Computed values

With rev-vdW-DF2, we obtain for monoclinic Sr2CaWO6 a formation energy of -3.0 eV atom⁻¹.
Measurements on CaMgSi2O6 (C2/c) find a formation enthalpy of -3200.6 kJ/mol (diopside, 298 K, assessed for consistency with phase equilibria). Calculations on diopside (CaMgSi2O6) (C2/c) with vdW-DF3-opt2 yield a formation energy of -3.1 eV atom⁻¹.
As measured, LaRu4Sb12 (Im-3) has a = 9.278 Å (filled skutterudite). Calculations on LaRu4Sb12 (Im-3) with HSE06 hybrid DFT yield an a-axis lattice constant of 9.271 Å.
When Cr (Im-3m) is measured, the C44 is 100 GPa (bcc, single crystal, 300 K, adiabatic). Calculations on cubic chromium (#229) with LAK yield an elastic stiffness constant C33 of 348 GPa, an elastic stiffness constant C44 of 127 GPa and an elastic stiffness constant C66 of 127 GPa.
In experiments on In6S7 (P21/m), the volume is 22.86 Å³/atom (diffraction). Calculations on monoclinic hexaindium heptasulfide (#11) with AM05 yield a V/N of 23 Å^3/atom.
As measured, CoP3 (Im-3) has a bulk modulus of 152 GPa (skutterudite). Calculations on skutterudite cobalt triphosphide (on the r2SCAN structure) with RPA yield a bulk modulus of 149 GPa.
In experiments on ZrCr2 (Fd-3m), the bulk modulus is 162 GPa (C15). Calculations on C15 ZrCr2 (Fd-3m) with r2SCAN meta-GGA yield a bulk modulus of 82 GPa.
Measurements on CdGeAs2 (I-42d) find a shear modulus of 29.5 GPa, a Young's modulus of 74 GPa, a Poisson's ratio of 0.315, a C11 of 94.5 GPa (tetragonal, single crystal, 298 K), a C12 of 60.5 GPa (single crystal) and a C13 of 59.6 GPa (single crystal). With optB86b-vdW, we obtain for chalcopyrite cadmium germanium arsenide (#122) an effective isotropic shear modulus μ of 27.1 GPa, an isotropic Young's modulus of 70.1 GPa, an isotropic Poisson's ratio of 0.294, an elastic stiffness constant C11 of 83.3 GPa, an elastic stiffness constant C12 of 43.8 GPa and an elastic stiffness constant C13 of 45.5 GPa.
Experiment gives Ni3V2O8 (Cmce) a = 5.936, b = 11.42, c = 8.24 Å (on the paper's own axes). With AM05, we obtain for kagome-staircase nickel orthovanadate an a-axis lattice constant of 5.816 Å, a lattice constant b of 11.334 Å and a length of lattice vector c of 8.142 Å.
When MnS (Fm-3m) is measured, the formation enthalpy is -204.2 kJ/mol (298 K). Calculations on alpha-manganese(II) sulfide with r2SCAN meta-GGA yield a formation energy of -1.1 eV atom⁻¹.
Calculations on monoclinic CaFeSi2O6 (#15) with HSE06 hybrid DFT yield a magnetization M of 0.4 μB/atom.
When Rh (Fm-3m) is measured, a = 3.805 Å (fcc). Calculations on face-centered cubic rhodium metal with vdW-DF-cx yield an a-axis lattice constant of 3.788 Å.
Measurements on ZnAl2O4 (Fd-3m) find a shear modulus of 95.1 GPa (gahnite, Voigt-Reuss-Hill average, Brillouin scattering), a Young's modulus of 230 GPa (ceramic), a C11 of 295 GPa (spinel, single crystal, 298 K, Brillouin scattering) and a C12 of 163 GPa (spinel, single crystal, 298 K, Brillouin scattering). With BLYP, we obtain for ZnAl2O4 spinel (Fd-3m) an effective isotropic shear modulus μ of 102 GPa, an isotropic Young's modulus of 256 GPa, an isotropic Poisson's ratio of 0.262, an elastic stiffness constant C11 of 266 GPa, an elastic stiffness constant C12 of 137 GPa and an elastic stiffness constant C13 of 137 GPa.
As measured, GeP (C2/m) has a band gap of 0.9 eV. Calculations on monoclinic germanium phosphide (on the r2SCAN+rVV10 structure) with CAM-B3LYP yield a calculated bandgap energy of 3.6 eV.
In the lab, Cu2GeS3 (Cc) shows a longitudinal speed of sound of 5.66 km/s (298 K, ultrasonic) and a Debye temperature of 252 K. With BEEF-vdW, we obtain for monoclinic Cu2GeS3 (Cc) a longitudinal velocity of sound of 4.99 km s⁻¹, a shear-wave speed of 2.70 km s⁻¹ and a Θ_D of 331 K.
When RbBr (Fm-3m) is measured, the static permittivity is 4.64 (NaCl structure, 298 K, at 1.6 kHz). Calculations on rock-salt rubidium bromide (#225) with HSE06+D3 yield an ε_s of 5.